At the r2SCAN+U level, orthorhombic CrF2 (chromium(II) fluoride) (space group Cmce) shows a mean atomic volume of 13.7 Å^3/atom. Measurements on CrF2 (P21/c) find a volume of 12.96 Å³/atom (diffraction).
According to DFT-PBE, rhombohedral GdMgN2 (space group R-3m) has a mean atomic volume of 13.2 Å^3/atom.